{"compound": "FeGeO4H", "space_group": "Pm, No. 6", "method": "r2SCAN+U", "crystallographic density D_x [g/cm³]": 5.21, "signed distance to the hull of all other phases (positive above) [meV atom⁻¹]": 56}
{"compound": "Ta2AsTe", "space_group": "P-6m2, No. 187", "method": "r2SCAN meta-GGA", "shear modulus of elasticity [GPa]": 89, "modulus of elasticity [GPa]": 224}
{"compound": "Pb2S3", "space_group": "R-3m", "method": "r2SCAN, for the best-conducting or the mean polarisation", "energy of the first plasmon for the polarisation of highest conductivity or averaged over polarisations [eV]": 2.67}
{"compound": "BeGeN2", "space_group": "Pmc21, No. 26", "system": "(110) facet", "method": "r2SCAN meta-GGA", "surface energy per unit area [J/m2]": 2.45}
{"compound": "DyHS", "space_group": "P63/mmc", "method": "r2SCAN+rVV10 with independent particles and HSE06's gap", "polarization anisotropy of the absorption onset [eV]": 1.00, "ion-clamped dielectric constant within the independent-particle approximation (IPA)": 6.88, "theoretical maximum solar cell efficiency for a film 500 nm thick [%]": 5.3, "α(589 nm) [per μm]": 0.00}
{"compound": "SrLa3Te4", "space_group": "Pm-3m", "method": "r2SCAN+rVV10", "net spin moment [Bohr magnetons per atom]": 0.00}
{"compound": "K-Sn-Bi compound K3SnBi2", "space_group": "Cmcm, No. 63", "system": "wavelength: 1064, thickness: 10", "method": "r2SCAN+rVV10, for the best-conducting or the mean polarisation", "energy of the first plasmon for the polarisation of highest conductivity or averaged over polarisations [eV]": 3.69}
{"compound": "sodium telluride Na5Te", "space_group": "Pmmn, No. 59", "method": "r2SCAN meta-GGA", "formation energy from the elements [eV/atom]": -0.42}
{"compound": "ZrRuTe", "space_group": "F-43m", "system": "(110) surface", "method": "r2SCAN meta-GGA", "ionization potential [eV]": 3.84}
{"compound": "strontium yttrium telluride SrY2Te3", "space_group": "P63/mmc, No. 194", "method": "r2SCAN meta-GGA", "charge-current spin polarization P_j (majority spin positive) [%]": 0.00, "lowest intraband plasma frequency over all polarization directions [eV]": 1.95, "largest principal plasma frequency [eV]": 3.50, "electron mean free path–resistivity product λρ_0 [10⁻¹⁶ Ω m²]": 28.1, "ρλ along the best axis [10⁻¹⁶ Ω m²]": 22.4, "resistivity × electron MFP, worst axis [10⁻¹⁶ Ω m²]": 58.2}
{"compound": "Zr6Ba6TlSbO21", "space_group": "R-3, No. 148", "method": "r2SCAN meta-GGA", "bulk modulus K [GPa]": 161}
{"compound": "silver manganese oxide AgMn4O8", "space_group": "Cm, No. 8", "method": "r2SCAN meta-GGA", "shear modulus of elasticity [GPa]": 44, "modulus of elasticity [GPa]": 120}
{"compound": "Mg4Si3As6Te", "space_group": "R3, No. 146", "method": "r2SCANh", "mean atomic volume [Å³ per atom]": 24.4}
{"compound": "PrN", "space_group": "R3m", "observed": "PrN (rock salt, Fm-3m): density 7.46 g/cm³", "method": "optB86b-vdW", "crystallographic density D_x [g/cm³]": 7.34, "signed distance to the hull of all other phases (positive above) [meV atom⁻¹]": -232}
{"compound": "NaCl-type barium sulfide", "observed": "volume 32.58 Å³/atom (diffraction)", "method": "r2SCAN meta-GGA", "mean atomic volume [Å³ per atom]": 33.2}
{"compound": "SnIn6Cu3TlSe13", "space_group": "R3, No. 146", "method": "r2SCAN+rVV10", "net spin moment [Bohr magnetons per atom]": 0.00}